When MgNi2Ga in Pm-3m is calculated with PBEsol, the formation energy per atom is -0.33 eV/atom.
When Mo3Se2Te4 in P-6m2 is calculated with PBEsol+DMFT, the calculated bandgap energy is 0.00 eV.
We ran LDA+U on CdCrF6 in R-3 and found that its net magnetization is 0.25 Bohr magnetons per atom.
We ran PBEsol on BaCdPCl in R3m and found that its static dielectric constant κ is 12.1.
We ran MACE-MPA-0 (machine-learned potential) on Sn4PbSi3 in Amm2 and found that its incompressibility is 43 GPa.
When CdZnS2 in P3m1 (-1% (0001) biaxial strain) is calculated with PBE0@PBE, the calculated smallest direct gap is 3.101 eV.
We ran TPSS on MgSnBi2 in I-42d (under an applied pressure of 1.5 GPa) and found that its cell volume per atom is 36.9 Å3/atom.
When W4PdGaS8 in F-43m is calculated with PET-OMat-S (machine-learned potential) (remark: without LO-TO splitting), the highest-frequency Γ mode without LO–TO splitting is 564 1/cm.
When Zn2HfSnO6 in R3 is calculated with LDA, the calculated bandgap energy is 2.40 eV.
When Al6BP7 in R3m is calculated with PET-OMat-S (machine-learned potential), the elastic stiffness constant C44 is 43.03 GPa, the ν_VRH is 0.268, the Vickers hardness H_V from an empirical formula is 7.228 GPa, the longitudinal sound velocity v_l (polycrystalline) is 8.002 km/s, the isotropic aggregate V_S is 4.507 km/s and the θ_D^el is 553.6 K.
We ran TM on CaLaY2Te4 in P2/m and found that its cell volume per atom is 30.3 Å3/atom.
Experiment gives ZrRuSi (Fe2P type, P-62m) a band gap of 0 eV (a metal, no gap). When ZrRuSi in Pnma is calculated with HSE06, the calculated bandgap energy is 0.00 eV.
When CaAlBSnO6 in R3 is calculated with r2SCANh, the calculated bandgap energy is 4.55 eV.
We ran r2SCAN on La3Cu in Imm2 and found that its D_calc is 6.588 g/cm3, its average nearest-neighbor distance ⟨d_NN⟩ is 3.051 Å, its unit-cell parameter a is 3.681 Å, its unit-cell parameter b is 11.37 Å, its c-axis length is 5.784 Å and its d_min(Cu–any atom) is 3.042 Å.
We ran GLLB-SC on anti-Ruddlesden–Popper Ca4As2O in I4/mmm and found that its directional harmonic mean hole mass ⟨1/m_h*⟩⁻¹ is 0.432 m_e.
When MgMn3SeSTe2 in Cm is calculated with BLYP (remark: doubtful: it includes the strain energy of another functional's geometry), the formation energy per atom is -0.62 eV/atom.
When Sc4ZnAuAg6 in I4mm is calculated with r2SCAN, the formation energy per atom is -0.39 eV/atom.
When NbSeSH in R3m ([11-20] axis strained uniaxially by -1.5%) is calculated with HSE06+BSE, the refractive index at 589 nm including excitonic effects is 3.767.
We ran PBEsol on aluminum phosphate in P6422 (+1% (0001) biaxial strain) and found that its calculated smallest direct gap is 5.492 eV.
When Al3B5P5As3 in P3m1 is calculated with r2SCAN, the unit-cell parameter a is 3.481 Å, the c-axis length is 23.72 Å, the D_calc is 3.432 g/cm3 and the average nearest-neighbor distance ⟨d_NN⟩ is 2.110 Å.
When Cd2Hg2ZnSe3S2 in Cm (-1% (100) biaxial strain) is calculated with HSE06, the distance from mercury to the furthest atom in its first coordination sphere is 2.660 Å and the (100) out-of-plane strain is 1.009 %.
When Pb5S2Se2Te in C2/m is calculated with PBEsol, the D_calc is 8.160 g/cm3, the average nearest-neighbor distance ⟨d_NN⟩ is 2.986 Å, the unit-cell parameter a is 14.27 Å, the unit-cell parameter b is 4.311 Å, the c-axis length is 10.53 Å and the lattice angle β of the conventional cell is 119.5 °.
Measurements on CO2 (Pa-3) at ambient pressure find a volume of 14.82 Å³/atom (150 K, diffraction). When CO2 in Pa-3 (at 2 GPa) is calculated with rev-vdW-DF2, the cell volume per atom is 12.5 Å3/atom.
We ran HSE06+D3(BJ) on C10H12N2 in Cc (under an applied pressure of 1 GPa) and found that its calculated smallest direct gap is 3.916 eV.
We ran PBEsol on Mg3S2Te in P63mc and found that its static dielectric constant κ is 7.7.
We ran PBEsol on Ti8CoZn3 in P4/mmm (+3% shear deformation between [110] and [001]) and found that its average DOS within approximately ±0.4 eV of the Fermi level is 0.901 states/eV per atom, its spin polarization P close to the Fermi level is -0.47 %, its highest spin moment of any atom is 0.360 μ_B, its ΔE vs. the undeformed cell is 4.162 meV per atom and its shear stress τ is 3.013 GPa.
When B2NAs in P3m1 (on the lattice of B2NP) is calculated with r2SCAN+rVV10, the calculated bandgap energy is 0.00 eV.
When C6H6Cl6FeO9Ru2 in P-1 (under an applied pressure of 0.5 GPa) is calculated with TASK, the highest spin moment of any atom is 3.719 μ_B.
We ran PBEsol on IrCo8 in I4/mmm and found that its formation energy per atom is 0.04 eV/atom.
When Eu2BiSb2 in Immm (uniaxial ε_[010] = +2%, ε_⊥ = 0) is calculated with BEEF-vdW, the average DOS within approximately ±0.2 eV of the Fermi level is 1.318 states/eV per atom, the spin polarization P close to the Fermi level is 73.43 % and the highest spin moment of any atom is 6.570 μ_B.
We ran HSE06 on SbInF6 in R-3 (-2.25% (0001) biaxial strain) (remark: doubtful: it relaxed to a cell whose proportions differ from the given one's by over 8%) and found that its calculated bandgap energy is 4.26 eV.
When unstrained Bi2Te3 (tetradymite, R-3m) is measured, the electron mass is 0.58 m_e (density-of-states). When rhombohedral bismuth telluride in R-3m ([0001] axis strained uniaxially by +0.8%) is calculated with r2SCAN, the m_e* is 0.13 m_e.